OFR2 run on TiTa₂SiC₄ (P3m1) finished: volume = 13 Å3/atom
r2SCAN meta-GGA run on Co₄RhHf₅ (P4/mmm) finished: volume = 16 Å3/atom
r2SCAN meta-GGA run on Cd₄PdPt (P4/mmm) finished: volume = 22 Å3/atom
MACE-MPA-0 (machine-learned potential) run on Bi₂GdO₄Cl (P4/mmm), -2% (001) biaxial strain finished: volume = 17 Å3/atom; vs observed: unstrained Bi2GdO4Cl (P4/mmm): volume 16.75 Å³/atom (diffraction)
PET-OMat-S (machine-learned potential) run on GaSn₄S₈ (F-43m) finished: volume = 25 Å3/atom
DFT-LDA run on AlFeRu₂ (Fm-3m) (remark: not the ground state) finished: volume = 12 Å3/atom
vdW-DF3-opt2 run on CaGeS₂ (Fd-3m) finished: volume = 22 Å3/atom
r2SCAN meta-GGA run on TiMoAl6 (C2/m) finished: volume = 15 Å3/atom